Calculated properties

compound  symmetry  system  functional  theoretical widest gap near the Fermi level [eV]  theoretical gap between filled and empty levels [eV]  measured
HfZrO4  P-4m2  under -1% of biaxial strain in the (001) plane  HSE06@PBE  6.353  6.353  -
AuKS  Cmcm  neutral Au self-interstitial (Au_{i}), 24-atom supercell  DFT (r2SCAN)  1.409  0.000  -
SiSn  P1  neutral Si interstitial, 24-atom cell  hybrid DFT (HSE06)  0.274  0.274  -
trigonal Se  P3221  -  PBE+D3  0.442  0.442  band gap = 1.84 eV (gray, helical chains)
wurtzite ZnTe  P63mc  neutral Te vacancy, 36-atom cell  PBE0@PBE  3.150  3.150  ZnTe (P63mc): band gap = 2.3 eV (nanostructure, micro-photoluminescence of single nanowires at room temperature)
AsGaInP  R3m  Mg incorporated on the In sublattice (MgIn), 1 in every 7 substituted  DFT-PBE  0.232  0.000  -
ZrSiC2  R3m  -  DFT (r2SCAN)  1.278  1.278  -
SSe5Zn6  P3m1  -  PBE+D3(BJ)  1.431  1.431  -
AlGa2O6Sc  Cm  neutral interstitial Li (Li_{i}), 30-atom supercell  PW91  3.382  0.000  -
Cd2SeTe  P3m1  neutral Cd-on-Te antisite defect (CdTe), 36-atom simulation cell, +1.5% equibiaxial strain parallel to (0001)  DFT-PBE  0.589  0.000  -
AgCsO  I4/mmm  neutral O monovacancy (VO), 36-atom supercell  B3LYP  2.566  2.566  -
AlInO3  R-3  Cl incorporated on the O sublattice (ClO), 1 in every 24 substituted  PBEsol+D3(BJ)  2.211  0.000  -
nickel oxide (NiO)  R-3m  -  PW91  0.996  0.996  band gap = 4.0 eV (powder, O K-edge x-ray emission and absorption)
gallium arsenide (GaAs)  Cmc2_1  neutral Ga monovacancy (VGa), 32-atom simulation cell, +1% equibiaxial strain parallel to (10-10)  DFT-PBEsol  0.245  0.000  undoped GaAs (zincblende, F-43m): band gap = 1.4 eV
InGaAl2N4  P3m1  Y substituting for In, 1 in 4  HSE06@PBE  2.559  2.559  -
Hg2SSe  P3m1  -  PBE+D3  0.209  0.000  -
Cd3Se2Te  Cmc2_1  neutral Te monovacancy (VTe), 36-atom supercell  HSE06@PBE  1.857  1.857  -
Hf3O8Zr  I-42m  neutral interstitial Li (Li_{i}), 24-atom supercell  DFT (LDA)  4.044  0.000  -
cadmium thioaluminate (CdAl2S4)  I4_1/amd  -  DFT (LDA)  2.444  2.444  CdAl2S4 (tetragonal, I-4): band gap = 4.2 eV (approximate)
InO3Sc  R3c  Zn incorporated on the In sublattice (ZnIn), 1 in every 8 substituted  DFT-PBEsol  2.812  0.000  -
Bi2SeTe2  R3m  -  PBE+D3(BJ)  0.375  0.375  Bi2SeTe2 (R-3m): band gap = 0.29 eV (maximum of Bi2Te3-Bi2Se3 alloy series, near this composition)
2H-tungsten diselenide  -  neutral Se self-interstitial (Se_{i}), 24-atom simulation cell, +0.5% equibiaxial strain parallel to (0001)  rev-vdW-DF2  0.332  0.000  undoped WSe2 (layer-type, P63/mmc): band gap = 1.2 eV
yttrium niobate (YNbO4)  P2/c  neutral O monovacancy (VO) (3-fold site), 24-atom supercell  HSE03  3.249  1.300  undoped YNbO4 (C2/c): band gap = 4.1 eV
CdSSeZn  Pmm2  neutral Cd self-interstitial (Cd_{i}), 32-atom supercell  PBE+D3  0.760  0.760  Cd0.5Zn0.5S0.5Se0.5 (wurtzite, P63mc): band gap = 2.45 eV (film, 300 K, optical transmission)